Benchmark for hexagonal perovskite Ba3MgSb2O9

Volume
- calculated, BLYP: 15.33 Å³/atom
- calculated, HSEsol: 13.88 Å³/atom
- calculated, DFT-LDA: 13.69 Å³/atom
- calculated, r2SCAN meta-GGA: 14.33 Å³/atom
- calculated, PBE0: 14.27 Å³/atom
- calculated, DFT (PBE): 14.78 Å³/atom
- calculated, HSE06+D3: 13.8 Å³/atom
- calculated, r²SCAN0: 14.06 Å³/atom
- calculated, DFT (PBEsol): 14.16 Å³/atom
- calculated, PBE+D3: 14.4 Å³/atom
- calculated, B3LYP: 14.77 Å³/atom
- calculated, r²SCAN+D4: 14.21 Å³/atom
- calculated, HSE06 hybrid DFT: 14.29 Å³/atom
- calculated, r²SCAN+D3: 14.15 Å³/atom
- experiment: 14.21 Å³/atom (diffraction)

Lattice constant c
- calculated, PBE0: 14.45 Å
- calculated, r²SCAN0: 14.35 Å
- calculated, r²SCAN+D4: 14.42 Å
- calculated, HSE06 hybrid DFT: 14.45 Å
- calculated, DFT-LDA: 14.27 Å
- calculated, r²SCAN+D3: 14.4 Å
- calculated, DFT (PBE): 14.64 Å
- calculated, HSE06+D3: 14.29 Å
- calculated, r²SCAN+rVV10: 14.4 Å
- calculated, revPBE: 14.77 Å
- calculated, DFT (PBEsol): 14.44 Å
- calculated, r²SCANh: 14.42 Å
- calculated, RPBE: 14.81 Å
- calculated, r2SCAN meta-GGA: 14.46 Å
- experiment: 14.409 Å (diffraction)

Lattice constant a
- calculated, r²SCAN0: 5.825 Å
- calculated, HSE06 hybrid DFT: 5.852 Å
- calculated, revPBE+D3: 5.869 Å
- calculated, DFT (PBE): 5.913 Å
- calculated, r²SCAN+D4: 5.842 Å
- calculated, DFT (PBEsol): 5.828 Å
- calculated, r2SCAN meta-GGA: 5.859 Å
- calculated, BLYP: 5.989 Å
- calculated, HSEsol: 5.794 Å
- calculated, r²SCAN+D3: 5.834 Å
- calculated, PBE0: 5.85 Å
- calculated, DFT-LDA: 5.763 Å
- calculated, r²SCAN+rVV10: 5.833 Å
- calculated, HSE06+D3: 5.783 Å
- experiment: 5.844 Å (diffraction)

Static dielectric constant
- calculated, PBE+D3: 20.1
- calculated, DFT-LDA: 18.9
- calculated, revPBE: 26.1
- calculated, r²SCANh: 16.6
- calculated, r2SCAN meta-GGA: 17.2
- calculated, HSE06 hybrid DFT: 19.2
- calculated, DFT (PBEsol): 20.8
- calculated, DFT (PBE): 23.1
- calculated, PBE0: 18.8
- calculated, B3LYP: 20.8
- calculated, r²SCAN0: 15.8
- calculated, HSEsol: 17.8
- calculated, r²SCAN+D3: 16.4
- calculated, revPBE+D3: 19.8
- experiment: 21.5 (ceramic, at 5.1 GHz)